Calculated properties

We ran sX-LDA on the (11-20) surface plane of ordered Na0.5Li0.5BeAs [P-3m1] (5.7 Å thick) and found that its theoretical direct gap Eg,dir is 1.762 eV.

When the (101) surface plane of ZnAl2Se4 [I-42m] (9.7 Å thick) is calculated with sX-LDA, the theoretical direct gap Eg,dir is 2.664 eV. Experimentally, bulk ZnAl2Se4 (I-4) has a band gap of 3.52 eV (13 K, optical energy gap).

When a 2D sheet of RhGaSe3 [P21/m] (layer count 3) is calculated with rVV10, the theoretical direct gap Eg,dir is 0.622 eV.

When the (101) surface plane of Y2Ti2O5S2 [I4/mmm] (11.1 Å thick) is calculated with DFT-PBEsol, the theoretical direct gap Eg,dir is 1.017 eV. In experiments on bulk Y2Ti2O5S2 (I4/mmm), the band gap is 1.9 eV.

We ran HSE06+D3 on a 2D sheet of HfSeH2 [R-3m] (layer count 3) and found that its theoretical direct gap Eg,dir is 1.587 eV and its harmonic mean of the directional hole effective masses is 0.440 mₑ.

When Ag2In2GeO6 [C2/m] is calculated with HISS, the theoretical direct gap Eg,dir is 2.875 eV and the harmonic mean of the directional hole effective masses is 1.562 mₑ.

When the (001) surface of KHSe3 [P-1] (12.6 Å film) is calculated with DFT-HSE06, the theoretical direct gap Eg,dir is 1.983 eV.

When the (11-20) surface plane of SrPdF6 [R-3m] (7.3 Å thick) is calculated with HISS, the theoretical direct gap Eg,dir is 5.631 eV.

We ran rVV10 on Nb2Sn3S7Se3 [Cm] and found that its theoretical direct gap Eg,dir is 0.247 eV.

When the (11-20) surface of TlCdAsBr6 [P312] (6.9 Å film) is calculated with HISS+SOC, the theoretical direct gap Eg,dir is 4.059 eV.

We ran mBEEF on ordered Sc0.5Al0.5N [P3m1] and found that its theoretical direct gap Eg,dir is 3.563 eV.

We ran HSEsol on the (001) surface plane of CdZrF6 [Fm-3m] (16.9 Å thick) and found that its theoretical direct gap Eg,dir is 7.769 eV.

We ran DFT (LDA) on the (11-20) surface of LaYGeSe [R3m] (4.2 Å film) and found that its theoretical direct gap Eg,dir is 0.546 eV.

We ran DFT-HSE06 on CsAcS2 [R3m] and found that its theoretical direct gap Eg,dir is 3.849 eV.

We ran HISS on KLiZnO2 [C2/m] and found that its theoretical direct gap Eg,dir is 4.776 eV.

We ran DFT-HSE06 on TlAlPo2 [I4/mcm] and found that its theoretical direct gap Eg,dir is 0.431 eV.